DFT results

| Formula | Space group | measured | Functional | Remark | Result |
|---|---|---|---|---|---|
| K3NdSm2Se6 | C2/m, monoclinic | - | HSE06 | 4f levels left out | computed smallest direct band-gap energy Eg,dir 3.09 eV |
| LiU3O8 | Amm2, orthorhombic | - | HSE06 | - | computed bandgap 3.45 eV |
| LaZrRh | P4/nmm, tetragonal | - | r2SCAN | - | 400–700 nm absorption cross section per volume of a sphere in water in the small-particle limit 14 μm²/μm³; 700–1350 nm absorption cross section per volume of a sphere in water in the small-particle limit 6.0 μm²/μm³ |
| Na3Li3In2F12 garnet | - | volume 12.78 Å³/atom (diffraction) | r2SCAN | - | V/N 12.5 A^3/atom |